First-principles data

1. HfTaMoC$_{3}$ (P$\bar{3}$m1), at 10 GPa: MACE-MPA-0 (machine-learned potential) volume 11.1 Å^3/atom
2. NaSnP (P6$_{3}$mc), +3% biaxial strain in the (10-10) plane: DFT (r2SCAN) ΔE vs. the undeformed cell 9.825 meV per atom, mean in-plane stress σ$_{∥}$ (positive = tensile) 1.927 GPa
3. WGe$_{2}$SiO$_{8}$ (C2/m): DFT-LDA (remark: without LO-TO splitting) highest phonon wavenumber at q = 0 (without LO–TO splitting) 814 1/cm
4. γ-InSe, +3% uniaxial strain along [0001], other dimensions held: PET-OMat-S+D3(BJ) (machine-learned potential) (remark: without LO-TO splitting) highest phonon wavenumber at q = 0 (without LO–TO splitting) 219 1/cm; vs observed: unstrained InSe (gamma (layered), R3m): highest zone-centre phonon 227 cm⁻¹ (Raman)